Hf2Mo3SiCN3 in Imm2 by DFT-PBE -> DOS within ~0.2 eV of EF 0.369 states/eV per atom
orthorhombic Ti₂PtNiSi₂ in Pmn2₁, orthorhombic, +1.5% biaxial (010) strain at constant perpendicular cell length by rev-vdW-DF2 -> DOS within ~0.4 eV of EF 0.515 states/eV per atom
GeS, atomically thin sheet, under an in-plane biaxial strain of +2% by MACE-MPA-0 (machine-learned potential) (remark: without LO-TO splitting) -> ω_max(Γ) 307 cm-1
orthorhombic HfZrGe₂O₈ in Pmmm, orthorhombic by DFT-PBE -> formation enthalpy -2.44 eV atom⁻¹
hexagonal Sr₂Co₅Cd₅ in P6̄m2, hexagonal, in the Sr₂Pt₅Cd₅ lattice by AM05 (remark: doubtful) -> DOS within ~0.4 eV of EF 0.950 states/eV per atom
monoclinic ScIn₃Ga₂N₆ in Cm, monoclinic by r2SCAN+rVV10 -> calculated direct gap Eg,dir 1.160 eV
trigonal Sc₂Ge₂Te₅ in P3̄m1, trigonal by DFT (LDA) -> average volume per atom 27.1 Å³ per atom
W4STe7 in Cm by rev-vdW-DF2 -> calculated direct gap Eg,dir 0.810 eV
rhombohedral Sr₃Mo₂O₉ in R3̄c, rhombohedral by DFT (LDA) -> harmonic average of the effective mass of holes over crystal directions 2.686 m0
tetragonal Cs₂PbSnI₆ in P4/m, tetragonal by SevenNet-l3i5 (machine-learned potential) -> formation enthalpy -1.11 eV atom⁻¹
cubic Tl₂WCl₆ in Fm3̄m, cubic by PET-OMAD-S (machine-learned potential) -> longitudinal sound speed in the polycrystalline material 2.264 km/s, transverse sound velocity vt of the polycrystalline aggregate 1.150 km/s, Debye characteristic temperature from elastic data 131.0 K
α-PbO2-type SnO₂ by MACE-MPA-0 (machine-learned potential) -> average volume per atom 12.3 Å³ per atom; vs lab value: SnO2 (P42/mnm): volume = 11.91 Å³/atom (diffraction)